Calculations on the (110) facet of Fe-Co-Pt-Ni compound Fe4CoPt2Ni [P4mm] (t_film = 5.7 Å) with r2SCAN yield a magnetic moment per atom of 1.98 μB/atom.
Calculations on the (010) facet of Cr-Fe-Rh compound CrFe2Rh3 [Cmmm] (t_film = 11.2 Å) with r2SCAN (remark: doubtful) yield a magnetic moment per atom of 1.28 μB/atom.
With PBEsol, we obtain for the (11-20) facet of CrN (chromium nitride) [P63/mmc] (t_film = 6.6 Å) (remark: doubtful) a magnetic moment per atom of 0.21 μB/atom.
With HSE06, we obtain for VCa6S4O4 [I4/mmm] a magnetic moment per atom of 0.07 μB/atom.
Calculations on the (110) facet of Ti-Ta-Co-Al compound Ti3TaCoAl5 [P4mm] (t_film = 4.0 Å) with HSE06 yield a magnetic moment per atom of 0.38 μB/atom.
Calculations on the Co-Pd-Ni compound CoPd2Ni [R3m] with LDA yield a magnetic moment per atom of 0.78 μB/atom.
With r2SCAN, we obtain for a slab cut parallel to the (001) plane of Co-Pt-Ni compound Co3PtNi2 (~10 Å thick, outermost Co replaced by Ru) a magnetic moment per atom of 1.30 μB/atom.
Calculations on the (11-20) facet of Co-Cu-Al compound Co3CuAl2 [P3m1] (t_film = 6.5 Å) with PBEsol yield a magnetic moment per atom of 0.63 μB/atom.
Calculations on CrSb3S8 [R-3m] with HSE06 yield a magnetic moment per atom of 0.16 μB/atom.
Calculations on the (001) facet of Ti3Cr2N5 (titanium chromium nitride) [Immm] (t_film = 14.6 Å) with r2SCAN yield a magnetic moment per atom of 0.50 μB/atom.
With HSE06, we obtain for a slab cut parallel to the (110) plane of Co-Pt-Ni-Al compound Co2Pt2NiAl (~8 Å thick, outermost Al replaced by Cu) a magnetic moment per atom of 0.96 μB/atom.
Calculations on the (110) surface of K2NaCrH6 [Fm-3m] (8.5 Å film) with PBEsol yield a magnetic moment per atom of 0.30 μB/atom.
Calculations on a slab cut parallel to the (10-10) plane of Pd3Ti3Ge2Si (about 11 Å thick, orientation given in the ordered crystal's axes, with platinum in place of the outermost germanium) with HSE06 yield a magnetic moment per atom of 0.33 μB/atom.
Calculations on the (100) surface of Fe2Pd8Ag [C2/m] (19.8 Å film) with r2SCAN yield a magnetic moment per atom of 0.84 μB/atom.
Calculations on the (010) facet of Pt-Ni compound PtNi3 [C2/m] (t_film = 6.5 Å) with HSE06 (remark: doubtful: the cells may be in different spin or electronic states, so their differences needn't come from the stated change) yield a magnetic moment per atom of 0.85 μB/atom.
Calculations on a slab cut parallel to the (100) plane of Mn-Co-Ni compound MnCo4Ni4 (about 11 Å thick, orientation given in the ordered crystal's axes, with iron in place of the outermost nickel) with PBEsol yield a magnetic moment per atom of 1.66 μB/atom.
Calculations on the (100) surface of Mn3Ni [I4/mmm] (5.2 Å film) with PBEsol (remark: doubtful) yield a magnetic moment per atom of 0.90 μB/atom.
With r2SCAN, we obtain for the (11-20) surface of FrRuF6 [R-3m] (8.1 Å film) a magnetic moment per atom of 0.38 μB/atom.
With HSE06, we obtain for the Co-Pt-Ni compound Co4PtNi8 [C2/m] a magnetic moment per atom of 1.11 μB/atom.
Calculations on the (100) facet of CdVO3 (cadmium vanadium oxide) [Pnma] (t_film = 21.4 Å) with BEEF-vdW yield a magnetic moment per atom of 0.20 μB/atom.
With PBEsol, we obtain for a slab cut parallel to the (10-10) plane of Co-Pt compound CoPt (ca. 9 Å thick) a magnetic moment per atom of 1.07 μB/atom.
Calculations on the Co-In compound Co8In [I4/mmm] with PBEsol yield a magnetic moment per atom of 1.30 μB/atom.
With HSEsol, we obtain for MnB (manganese boride) [Cmcm] a magnetic moment per atom of 1.30 μB/atom. Experimentally, MnB (Cmcm) has a saturation moment per atom of 0.77 μB (10 K, vibrating-sample magnetometry).
With PBEsol+SOC, we obtain for NaTiAlTaO6 [R3] a magnetic moment per atom of 0.10 μB/atom.
With r2SCAN, we obtain for the (110) facet of Pt-Ni-Ga compound Pt2Ni8Ga [C2/m] (t_film = 6.9 Å) a magnetic moment per atom of 0.53 μB/atom.
Calculations on the (010) facet of Cr2O3 (chromium oxide) [Immm] (t_film = 3.9 Å) with PBEsol+U (remark: not the ground state) yield a magnetic moment per atom of 1.20 μB/atom.
With rVV10, we obtain for a 2D form of VSe5 (vanadium selenide) [Cmcm] (1-layer-thick film) a magnetic moment per atom of 0.16 μB/atom.
Calculations on the Zr-Mn-Pt compound ZrMnPt2 [I-4m2] with vdW-DF-C09 yield a magnetic moment per atom of 0.89 μB/atom.
Calculations on a (001) film of Ba2CoN2 (about 13 Å thick (on the ordered crystal's own axes)) with HSE06 yield a magnetic moment per atom of 0.20 μB/atom.
With r2SCAN, we obtain for the (11-20) facet of Mn-Fe-Ni compound MnFe2Ni [P-6m2] (t_film = 7.3 Å) a magnetic moment per atom of 2.64 μB/atom.
With PBEsol, we obtain for the Co-Ni-Cu compound CoNi4Cu3 [P3m1] a magnetic moment per atom of 0.46 μB/atom.
With r2SCAN, we obtain for the (110) surface of FeRh2Al3 [P4/mmm] (4.1 Å film) a magnetic moment per atom of 0.40 μB/atom.